When Zn4Se3S in I-42m (temperature: 900, bands: hse06, carriers: electrons, doping: 19) is calculated with phonons at Γ and the response to a field (r²SCAN+rVV10), the static dielectric constant ε_s (AMSET input) is 9.1 and the effective POP energy is 34 meV.

When α-lithium aluminum hexahydride is calculated with DFT-r2SCAN, the volume per atom is 8.7 Å^3/atom. As measured, it has a volume of 8.94 Å³/atom (diffraction).

We ran DFT-r2SCAN on Sc₂SbS in P6₃/mmc and found that its computed E_gap is 0.00 eV.

When ScTi₃N₄ in Cmmm is calculated with a learned potential, harmonic, on a structure that the potential relaxed and DFT didn't, the minimum optical mode frequency at Γ from a machine-learning force field (MLFF, imaginary modes negative) is 197 1/cm, the MLIP highest zone-center phonon frequency without the non-analytical correction is 657 1/cm, the lowest phonon frequency at cell-doubling wavevectors from a machine-learning potential (negative if imaginary) is -77 1/cm, the frequency of the most unstable phonon mode with a machine-learned interatomic potential (negative, or 0 if all modes are stable) is -77 1/cm and the maximum phonon frequency (machine-learning potential) is 657 1/cm.

We ran DFT-HSE06 on Ga2SbP in I-42d and found that its magnetic moment is 0.00 μB per atom.

We ran Boltzmann equation in r²SCAN+rVV10, with S's mass set to 72.6 on orthorhombic GeS in Pnma (temperature: 300, mass of: S, mass: 72.6) and found that its directionally averaged κ_L at 300 K from the r2SCAN phonon BTE with one element's mass altered is 5.46 W/(m·K), its phonon thermal conductivity κ_ph in the highest-κ direction at 300 K, from the Boltzmann equation with r2SCAN and a modified mass for one element is 10.61 W/(m·K), its r2SCAN BTE phonon thermal conductivity κ_ph in the direction of poorest heat conduction at 300 K, with one element assigned a different mass is 1.63 W/(m·K), its κ_lat anisotropy ratio (max/min) at 300 K from the r2SCAN phonon BTE with mass substitution on a single element is 6.52, its κ_lat (avg., isotopically pure, 300 K, r2SCAN-BTE, mass of one element modified) is 5.65 W/(m·K) and its mean phonon Γ/ω at 300 K (r2SCAN BTE, atomic mass of one species altered) is 1.07 %.

When CuInAl₄S₈ in F4̄3m is calculated with DFT-r2SCAN, the calculated density is 3.49 g/cc, the energy relative to competing phases is -2 meV atom⁻¹ and the cohesive energy per atom is 4.26 eV atom⁻¹.

We ran DFT-HSE06 on Ga2AlTe3 in C2/m and found that its computed E_gap is 2.02 eV.

When InAlO2 in Ima2 is calculated with r²SCAN+rVV10, the formation energy per atom is -2.29 eV atom⁻¹.

We ran DFT-r2SCAN on ZrPdSn in F-43m and found that its shear modulus is 62 GPa and its tensile modulus is 160 GPa.

When YAgTe2 in P-421m is calculated with r²SCAN+rVV10, for one domain at 0 K, the magnitude of the longitudinal piezoelectric coefficient d_33 along c is 0.0 pC/N.

When ScHf₃N₄ in Pm3̄m is calculated with Ziman's formula (on r²SCAN's electron-phonon coupling, with PBEsol's spin-orbit correction), the temperature coefficient of the phonon-limited resistivity at 300 K is 0.430 % per K.

We ran DFT-r2SCAN on Y2Zn3 in Immm and found that its calculated density is 5.90 g/cc, its energy relative to competing phases is 75 meV atom⁻¹, its cohesive energy per atom is 2.88 eV atom⁻¹ and its D(E_F) is 0.78 per eV per atom.

When ZnAlAsSe in R3m is calculated with r²SCAN+rVV10, the r2SCAN phonon thermal conductivity in the a direction at 300 K from Boltzmann transport theory is 20.42 W/(m·K), the lattice thermal conductivity along the b axis at 300 K (BTE, r2SCAN) is 20.42 W/(m·K), the κ_ph ∥ c (300 K, BTE, r2SCAN) is 16.88 W/(m·K), the Λ at κ_cum/κ_L = 0.5 (r2SCAN phonon BTE, 300 K) is 91.7 nm, the mean κ_lat at 300 K with no phonon–isotope scattering (r2SCAN phonon BTE) is 20.15 W/(m·K) and the four-phonon contribution to the total scattering rate of heat-carrying phonons at 300 K (BTE, r2SCAN) is 13.0 %.

When Ba3MnNb2O9 in P-3m1 is calculated with Boltzmann equation in the hybrid HSE06 (remark: without scattering by spins), the κ_ph anisotropy ratio (max/min, 300 K, HSE06-BTE) is 1.24, the HSE06 Boltzmann-transport lattice thermal conductivity κ_l along the poorest-conducting direction at 300 K is 2.87 W/(m·K), the average κ_L at 300 K (HSE06, BTE) is 3.32 W/(m·K) and the isotropically averaged κ_ph for 50 nm grains at 300 K at the HSE06 level is 2.5 W/(m·K).

When Y₂ZnAl₃ in Fmmm is calculated with r²SCAN, harmonic, the highest Γ-point phonon frequency without LO-TO splitting (r2SCAN) is 371 1/cm, the r2SCAN most negative phonon frequency (0 if no imaginary modes) is -63 1/cm, the lowest zone-center optical phonon frequency from r2SCAN (imaginary modes shown as negative) is -22 1/cm, the r²SCAN maximum phonon frequency ω_max is 378 1/cm and the r2SCAN minimum phonon frequency ω_min over cell-doubling modes (< 0 if imaginary) is -63 1/cm.